DFT results

1. ZnHg₂SeTe₂ [Imm2, orthorhombic], under uniaxial strain of -3.6% in the [100] direction, other dimensions fixed: PBEsol (remark: without LO-TO splitting) highest-frequency Γ mode without LO–TO splitting 197 1/cm
2. CuNb₇ [P4/mmm, tetragonal], keeping the Nb₇Au lattice: MACE-MPA-0 (machine-learned potential) (remark: without LO-TO splitting) highest-frequency Γ mode without LO–TO splitting 194 1/cm
3. ZnHgMg₂Se₄ [I-42m, tetragonal]: r2SCAN (remark: without LO-TO splitting) highest-frequency Γ mode without LO–TO splitting 287 1/cm
4. HfIrAu2 [P4/mmm]: PBEsol (remark: without LO-TO splitting) highest-frequency Γ mode without LO–TO splitting 163 1/cm
5. AlNi₂AgO₄ [I-42m, tetragonal]: PET-OMat-S (machine-learned potential) (remark: without LO-TO splitting) highest-frequency Γ mode without LO–TO splitting 695 1/cm
6. Zn₃Ir₂ [R-3m, rhombohedral]: PET-MAD-S 1.6 (machine-learned potential) (remark: without LO-TO splitting) highest-frequency Γ mode without LO–TO splitting 216 1/cm
7. Ag2AlIn [R3m]: PET-MAD-S 1.6 (machine-learned potential) (remark: without LO-TO splitting) highest-frequency Γ mode without LO–TO splitting 252 1/cm
8. AlTiC₂ [P4/mmm, tetragonal]: SevenNet-0 (machine-learned potential) (remark: without LO-TO splitting) highest-frequency Γ mode without LO–TO splitting 739 1/cm
9. Ag₈SF₆ [R-3, rhombohedral]: SG4 (remark: without LO-TO splitting) highest-frequency Γ mode without LO–TO splitting 367 1/cm
10. AlZnMg [F-43m, cubic]: HSE06 (remark: without LO-TO splitting) highest-frequency Γ mode without LO–TO splitting 237 1/cm
11. MoBa₃O₆ [C2/m, monoclinic]: MACE-MPA-0 (machine-learned potential) (remark: without LO-TO splitting) highest-frequency Γ mode without LO–TO splitting 715 1/cm
12. ZnHgSSe [R3m, rhombohedral], -1.5% equibiaxial strain in (0001), other strain components zero: PBEsol (remark: without LO-TO splitting) highest-frequency Γ mode without LO–TO splitting 305 1/cm
13. NiTiHfSi₃ [Amm2, orthorhombic]: MACE-MPA-0 (machine-learned potential) (remark: without LO-TO splitting) highest-frequency Γ mode without LO–TO splitting 317 1/cm
14. ZnNiPdCa₂ [Imm2, orthorhombic]: PET-OMat-S (machine-learned potential) (remark: without LO-TO splitting) highest-frequency Γ mode without LO–TO splitting 206 1/cm
15. 2H-tungsten diselenide [P6₃/mmc, hexagonal], shear strain of +3.6% between the [11-20] and [1-100] directions: PET-OMAD-S+D3(BJ) (machine-learned potential) (remark: without LO-TO splitting) highest-frequency Γ mode without LO–TO splitting 313 1/cm; vs measured: unstrained WSe2 (P63/mmc): highest zone-centre phonon 310 cm⁻¹ (resonant Raman scattering)
16. AlGa₃N₃As [Pm, monoclinic]: PBEsol (remark: without LO-TO splitting) highest-frequency Γ mode without LO–TO splitting 617 1/cm
17. Pd₂Ta [Cmcm, orthorhombic]: PBEsol (remark: without LO-TO splitting) highest-frequency Γ mode without LO–TO splitting 218 1/cm
18. TlLuK₂I₆ [R3, rhombohedral]: r2SCAN (remark: without LO-TO splitting) highest-frequency Γ mode without LO–TO splitting 120 1/cm
19. VWTiC₃ [P3m1, trigonal]: HSE12s (remark: without LO-TO splitting) highest-frequency Γ mode without LO–TO splitting 719 1/cm
20. HfNa₂SeO₆ [R-3, rhombohedral]: HISS+SOC (remark: without LO-TO splitting) highest-frequency Γ mode without LO–TO splitting 939 1/cm
21. In2Ni2Te [P-6m2]: r2SCAN (remark: without LO-TO splitting) highest-frequency Γ mode without LO–TO splitting 286 1/cm
22. AlNiGe [F-43m, cubic]: rev-vdW-DF2 (remark: without LO-TO splitting) highest-frequency Γ mode without LO–TO splitting 267 1/cm
23. AuZrCl₆ [P-1, triclinic], (010)-plane biaxial strain: -1%: r²SCAN+D3(BJ) (remark: without LO-TO splitting) highest-frequency Γ mode without LO–TO splitting 347 1/cm
24. NiAs-type CuSn [P6₃/mmc, hexagonal], (0001)-plane biaxial strain: -1%: PBEsol (remark: without LO-TO splitting) highest-frequency Γ mode without LO–TO splitting 231 1/cm
25. Rb2NaNbO4 [I-42m]: SevenNet-l3i5+D3(BJ) (machine-learned potential) (remark: without LO-TO splitting) highest-frequency Γ mode without LO–TO splitting 789 1/cm
26. Sn₂SSe₂Te [P3m1, trigonal]: rev-vdW-DF2 (remark: without LO-TO splitting) highest-frequency Γ mode without LO–TO splitting 269 1/cm
27. RhYPO [P4/nmm, tetragonal]: PBEsol (remark: without LO-TO splitting) highest-frequency Γ mode without LO–TO splitting 505 1/cm
28. GdFe2 [F-43m]: MACE-MPA-0 (machine-learned potential) (remark: without LO-TO splitting) highest-frequency Γ mode without LO–TO splitting 219 1/cm
29. Bi₂Zn₂NaK [P4mm, tetragonal]: PET-MAD-S 1.6 (machine-learned potential) (remark: without LO-TO splitting) highest-frequency Γ mode without LO–TO splitting 164 1/cm
30. Ir₃Rb₂CsTe₆ [Cm, monoclinic]: r2SCAN (remark: without LO-TO splitting) highest-frequency Γ mode without LO–TO splitting 176 1/cm
31. HgSn₂Pb₂S₅ [Cm, monoclinic], +1.5% equibiaxial strain in (010), other strain components zero: HSE06 (remark: without LO-TO splitting) highest-frequency Γ mode without LO–TO splitting 341 1/cm
32. Ti₂Te [P6₃/mmc, hexagonal]: PBEsol (remark: without LO-TO splitting) highest-frequency Γ mode without LO–TO splitting 321 1/cm